When the (010) facet of Zr₅C₄N (Immm) (d_slab = 4.6 Å) is calculated with r2SCAN+SOC, the theoretical electronic band gap is 0.0 eV. We ran GGA-PBEsol on the (100) facet of CrCuBaAs₂ (I4̄m2) (d_slab = 8.1 Å) and found that its theoretical electronic band gap is 0.0 eV. When Cd₄TeS₂Se (Cm) is calculated with GW (G0W0 from r2SCAN), the theoretical electronic band gap is 1.4 eV. When the (010) facet of CoTa₅ (Cmmm) (d_slab = 13.3 Å) is calculated with HSE, the theoretical electronic band gap is 0.0 eV. We ran LDA+U on CdCo2F6 (P-31m) and found that its theoretical electronic band gap is 1.9 eV. When the (001) facet of Ca₂SiO₄ (C2/c) (d_slab = 5.9 Å) is calculated with MVS, the theoretical electronic band gap is 5.0 eV. We ran HSE on LiSb₃O₄Cl₂ (Amm2) and found that its theoretical electronic band gap is 2.9 eV. We ran r2SCAN+rVV10+SOC on the (100) facet of Pd₃Ca₂ (P4/mbm) (d_slab = 10.5 Å) and found that its theoretical electronic band gap is 0.0 eV. When the (110) facet of CdAs₂ (Pna2₁) (d_slab = 9.9 Å) is calculated with HISS, the theoretical electronic band gap is 1.8 eV. Experimentally, bulk CdAs2 (tetragonal, I4122) has a band gap of 1.0 eV. When the (100) facet of RhSrBaO₃ (C2/m) (d_slab = 19.6 Å) is calculated with HSE12s, the theoretical electronic band gap is 0.0 eV. When the (110) facet of Co₂VMg (P4/mmm) (d_slab = 8.1 Å) is calculated with GGA-PBEsol, the theoretical electronic band gap is 0.0 eV. We ran MGGAC on the (112̄0) facet of La₂UO₆ (P3̄m1) (d_slab = 3.9 Å) and found that its theoretical electronic band gap is 2.3 eV. We ran HSE06@PBE on the (11-20) surface of AgF2H (R-3m) (7.4 Å film) and found that its theoretical electronic band gap is 3.9 eV. When a (100) film of CaFeNiAs2 (about 8 Å thick, with Sb for the outermost As) is calculated with HSE, the theoretical electronic band gap is 0.0 eV. When the (112̄0) facet of Pd₄Sc₂LaMg (R3̄m) (d_slab = 11.4 Å) is calculated with GGA-PBEsol, the theoretical electronic band gap is 0.0 eV. We ran DFT-LDA on the (010) facet of CoTiP (Pnma) (d_slab = 5.3 Å) and found that its theoretical electronic band gap is 0.0 eV. We ran r2SCAN+rVV10 on the (100) facet of Ni₅Pt₂Fe₂ (C2/m) (d_slab = 12.0 Å) and found that its theoretical electronic band gap is 0.0 eV. We ran vdW-DF3-opt2 on Ni₄PtSc₅ (P4/mmm) and found that its theoretical electronic band gap is 0.0 eV. We ran HISS on VZn3Pt5 (Imm2) (remark: doubtful: it relaxed to a cell whose proportions differ from the given one's by over 8%) and found that its theoretical electronic band gap is 0.0 eV. We ran HSE on the (110) facet of Sn₃ZnMg₄ (P4/mmm) (d_slab = 6.8 Å) and found that its theoretical electronic band gap is 0.0 eV. We ran evGW0@PBEsol on FeOCl-type ZrNCl and found that its theoretical electronic band gap is 3.1 eV. Measurements on ZrNCl (R-3m) find a band gap of 2.5 eV. When the (010) facet of TaCaBa₂O₆ (C2/m) (d_slab = 11.9 Å) is calculated with HISS, the theoretical electronic band gap is 0.0 eV. We ran HSE on HfCsTe₂ (R3m) and found that its theoretical electronic band gap is 0.0 eV. When AlInSc₂N₄ (P4/mmm) is calculated with r2SCAN+D3(BJ)-ATM, the theoretical electronic band gap is 1.3 eV.